DFT results

AlB2-type ScB2
functional: r2SCAN meta-GGA
shear modulus: 204 GPa
modulus of elasticity in tension: 455 GPa
measured: Young's modulus = 480 GPa (experiment quoted from Levchenko et al.)

CaCu3Fe2Sb2O12 (Pn-3)
functional: r2SCAN+U+rVV10
shear modulus: 104 GPa
modulus of elasticity in tension: 268 GPa

CdAlON (Pmc2_1)
functional: r2SCAN meta-GGA
shear modulus: 55 GPa
modulus of elasticity in tension: 147 GPa

Sr3Bi2Te2S4 (R-3m)
functional: r2SCAN+rVV10
shear modulus: 23 GPa
modulus of elasticity in tension: 58 GPa

Tm2CoIn8 (P4/mmm)
functional: r2SCAN meta-GGA
shear modulus: 35 GPa
modulus of elasticity in tension: 89 GPa

Hg4Se3S (Pmn21)
functional: r2SCAN meta-GGA
shear modulus: 13 GPa
modulus of elasticity in tension: 37 GPa

GdB (Cmcm)
functional: r2SCAN meta-GGA
shear modulus: 39 GPa
modulus of elasticity in tension: 97 GPa

LiCu2Si (Fm-3m)
functional: r2SCAN meta-GGA
shear modulus: 63 GPa
modulus of elasticity in tension: 161 GPa